First-principles data

Mn3Al in Fm-3m | SevenNet-0 (machine-learned potential) (remark: not the ground state; without LO-TO splitting) | highest zone-center phonon: 327 cm⁻¹
AgHg$_{2}$LuS$_{2}$Se$_{2}$ in Cm | PBEsol | formation energy: -0.61 eV per atom
AlAs$_{5}$Ga$_{2}$In$_{2}$ in R3m | HISS | calculated band gap: 1.27 eV
Al$_{2}$As$_{4}$In$_{4}$NSb in Pm | PBEsol | volume: 24.8 Å³ per atom
Fe$_{2}$LaLuO$_{6}$ in R32 | r2SCAN | volume: 11.7 Å³ per atom
Ga$_{2}$SeY$_{2}$ in R-3m | PET-OMat-S (machine-learned potential) | volume: 22.5 Å³ per atom
Ti6InSb2 in P-62m | PBEsol (remark: doubtful) | resistivity from phonons at 300 K (in the basal plane): 143.0 μΩ cm | resistivity from phonons at 300 K (along c): 32.89 μΩ cm | electron-phonon coupling constant λ: 0.218 | electrons' mean free path at 300 K: 4.901 nm
Cd$_{2}$FN in I4$_{1}$/amd | SCAN (remark: doubtful: it includes the strain energy of another functional's geometry) | formation energy: -0.66 eV per atom
LiIn2AlCl6 in Fm-3m | LDA | electron effective mass: 0.34 electron masses
CaMg$_{5}$P$_{4}$ in P-3m1 | r2SCAN | static dielectric constant: 17.0
glaserite-type K$_{3}$LuO$_{8}$V$_{2}$ | PBEsol | formation energy: -2.61 eV per atom
AlAsRu in P4/nmm, constrained to the MgRuAs lattice | HSE06 | density of states within about 0.2 eV of the Fermi level: 0.105 states/eV per atom
LaTiBN in P4/nmm | HSE06 (remark: doubtful: it includes the strain energy of another functional's geometry) | formation energy: -0.85 eV per atom
NaPbSb in P6$_{3}$mc | PBEsol | shear modulus (Hill average): 8.45 GPa | Young's modulus (Hill average): 22.40 GPa | elastic constant C11: 40.29 GPa | elastic constant C12: 21.14 GPa | elastic constant C13: 19.26 GPa | elastic constant C33: 18.46 GPa
Al$_{2}$CN$_{2}$O$_{2}$ in P6$_{3}$/mmc | HLE16 | calculated band gap: 3.61 eV
In$_{2}$Pd$_{3}$ in P-3m1 | PBEsol | lowest optical phonon at the zone centre (negative if imaginary): 79.03 cm⁻¹
In$_{2}$TiZn in P4/mmm | HISS | calculated band gap: 0.00 eV
yttrium dialuminide in P6/mmm, +1% (0001) biaxial strain | TPSS | density of states within about 0.2 eV of the Fermi level: 0.405 states/eV per atom | mean Fermi velocity: 5.773 10⁵ m/s | mean in-plane stress, positive in tension: 1.467 GPa
germanium disulfide in P4$_{1}$2$_{1}$2 | AM05 | calculated band gap: 1.83 eV; vs measured: GeS2 (amorphous): optical gap 3.2 eV (298 K, approximate)
Au4Al3 in I4/mmm | HSE06 | density of states within about 0.2 eV of the Fermi level: 0.102 states/eV per atom
AgAuClI in Cm | SevenNet-0 (machine-learned potential) | bulk modulus: 6 GPa
calcium peroxide in Immm | PBEsol (remark: without LO-TO splitting) | highest zone-center phonon: 908 cm⁻¹
C$_{2}$TaV$_{2}$ in Immm | HSE06 | volume: 11.2 Å³ per atom
kesterite CZTSe in I-4, at 4.5 gigapascals | PBEsol (remark: without LO-TO splitting) | highest zone-center phonon: 244 cm⁻¹; vs measured: Cu2ZnSnSe4 (I-4) at ambient pressure: highest zone-centre phonon 236 cm⁻¹ (powder, Raman)